1. half-Heusler TiCoSb (space group F-43m): PET-MAD-S 1.6 (machine-learned potential) mean lattice thermal conductivity at 300 K 25.23 W/(m K), mean lattice thermal conductivity at 300 K with a single isotope of each element 25.94 W/(m K) [measured: thermal conductivity 25 W/(m K) (half-Heusler, 323 K, undoped)]
2. tetragonal InIr2Sr2Si (space group P4mm, No. 99): PET-OMat-S (machine-learned potential) shear modulus (Hill average) 34.41 GPa, Young's modulus (Hill average) 82.26 GPa, elastic constant C11 136.3 GPa, elastic constant C12 26.69 GPa, elastic constant C13 19.80 GPa, elastic constant C33 48.77 GPa
3. tetragonal Ga4PAs2Sb (space group I-4, No. 82): GFN1-xTB (tight binding) (remark: without LO-TO splitting) top optical phonon 291 cm⁻¹
4. monoclinic Al2In4NSbAs4 (space group Pm, No. 6), +1% uniaxial strain parallel to [100]: r²SCAN computed band gap 0.00 eV
5. Ba2In2O5 (space group Ima2): r²SCAN volume 17.0 Å³ per atom [measured: volume 16.97 Å³/atom (diffraction)]
6. triclinic SeOF2 (space group P1, No. 1): optB88-vdW computed smallest direct gap 3.849 eV
7. tetragonal GdOH (space group P4/nmm, No. 129): GGA-PBEsol mean electron mass 0.37 electron masses
8. monoclinic Hg2Ge2P3As (space group C2, No. 5): HSE volume 23.0 Å³ per atom
9. cubic Au3Ti (space group Pm-3m, No. 221): GGA-PBEsol energy of formation -0.13 eV per atom
10. NiCo2Sn2 (space group P-6m2): r²SCAN (remark: not the ground state) energy of formation 0.04 eV per atom
11. monoclinic TaNaOCl4 (space group C2, No. 5), biaxially strained by -2.4% in the (100) plane: r²SCAN+D3(BJ) lowest optical phonon at the zone centre (negative if imaginary) 33.30 cm⁻¹
12. ZrCdIn2 (space group P4/mmm): TM energy of formation -0.34 eV per atom
13. rhombohedral NiSrF6 (space group R-3m, No. 166): GGA-PBEsol volume 12.1 Å³ per atom [measured: volume 12.02 Å³/atom (diffraction)]
14. trigonal Sn2HfO6 (space group P-31m, No. 162), +2.4% uniaxial strain parallel to [0001]: HSE computed band gap 4.93 eV
15. tetragonal Al5As2Sb3 (space group I-4m2, No. 119), biaxially strained by +2% in the (001) plane: GGA-PBEsol lowest optical phonon at the zone centre (negative if imaginary) 54.13 cm⁻¹, mean lattice thermal conductivity at 300 K 25.65 W/(m K), lattice thermal conductivity across the c axis at 300 K 29.85 W/(m K), mean lattice thermal conductivity at 300 K with a single isotope of each element 26.04 W/(m K)
16. rhombohedral Au3La3SbP2H3 (space group R3, No. 146): HSE volume 18.8 Å³ per atom